Simulation summary

Crystal, Symmetry, Case, Method, Result, experimental value
tetragonal Al2CuRh, "P4/mmm, No. 123", -, PBEsol, density of states within about 0.2 eV of the Fermi energy 0.292 states/eV per atom; mean magnitude of the group velocity on the Fermi surface 7.309 10⁵ m/s; Hill shear modulus 73.50 GPa; isotropic Young's modulus in the Voigt–Reuss–Hill (VRH) scheme 192.2 GPa; single-crystal elastic constant C11 230.9 GPa; single-crystal elastic constant C12 131.0 GPa, -
TaCo2Al5, I4/mmm, -, HSE06, density of states within about 0.2 eV of the Fermi energy 0.103 states/eV per atom; Hill shear modulus 121.2 GPa; isotropic Young's modulus in the Voigt–Reuss–Hill (VRH) scheme 291.0 GPa; single-crystal elastic constant C11 323.8 GPa; single-crystal elastic constant C12 89.31 GPa; single-crystal elastic constant C13 87.96 GPa, -
tetragonal Al2Rh2Y, "I4/mmm, No. 139", cell parameters taken from YCo2Al2, mBEEF, density of states within about 0.2 eV of the Fermi energy 0.484 states/eV per atom, -
V3NbAl2N2, P3m1, -, LDA, density of states within about 0.2 eV of the Fermi energy 0.590 states/eV per atom, -
orthorhombic HfPSe, "Immm, No. 71", -, AM05, density of states within about 0.2 eV of the Fermi energy 0.145 states/eV per atom, -
rhombohedral Co4Ir3, "R3m, No. 160", under uniaxial strain of +2% in the [1-100] direction, HSEsol, density of states within about 0.2 eV of the Fermi energy 0.418 states/eV per atom; spin polarization near the Fermi level -13.61 %; largest atomic spin magnetic moment 2.202 μ_B, -
CuPt-ordered In2AsSb, R3m, at 6 GPa, PBEsol, density of states within about 0.2 eV of the Fermi energy 0.028 states/eV per atom, -
stannite Cu2MnS4Sn, "I-42m, No. 121", under uniaxial strain of -0.5% in the [001] direction, LDA, density of states within about 0.2 eV of the Fermi energy 0.181 states/eV per atom; spin polarization near the Fermi level 28.02 %; largest atomic spin magnetic moment 4.163 μ_B, "unstrained Cu2MnS4Sn (I-42m): ordered moment = 4.28 μB (single crystal, for Mn, 2 K, single-crystal neutron diffraction)"